Computed values

Within r²SCAN+rVV10, YSc6NCl12 [R-3] is found to have a volume of 21.3 Å³/atom.
As measured, K2MgV2O7 (P42/mnm) has a volume of 16.62 Å³/atom (diffraction). K2MgV2O7 [#136] was studied in DFT-r2SCAN, where its volume equals 16.6 Å³/atom.
Experiment gives CsCoCl3 (P63/mmc) a volume of 27.09 Å³/atom (diffraction). Within r²SCAN+U+rVV10, CsCoCl3 [P63/mmc] is found to have a volume of 26.4 Å³/atom.
K2Pt3O8 [#12] was studied in r²SCAN+rVV10, where its volume equals 14.9 Å³/atom.
Within DFT-PBE, K6AsI3 [#148] is found to have a volume of 55.2 Å³/atom.
Within r²SCAN+U, Li2CoGeO4 [#7] is found to have a volume of 10.9 Å³/atom.
In the lab, Sc3As2 (Pnma) shows a volume of 20.49 Å³/atom (diffraction). Within DFT-r2SCAN, Sc3As2 [#148] is found to have a volume of 20.2 Å³/atom.
When Hf3N4 (I-43d) is measured, the volume is 10.75 Å³/atom (diffraction). Hf3N4 [#36] was studied in DFT-PBE, where its volume equals 17.6 Å³/atom.
Tl5O4F2 [C2/m] was studied in r²SCAN+rVV10, where its volume equals 18.7 Å³/atom.
Within DFT-PBE, HoOsB2 [#62] is found to have a volume of 12.4 Å³/atom.
Mn2FeRuO6 [#146] was studied in r²SCAN+U, where its volume equals 10.7 Å³/atom.
Mo3C [#167] was studied in DFT-r2SCAN, where its volume equals 13.3 Å³/atom.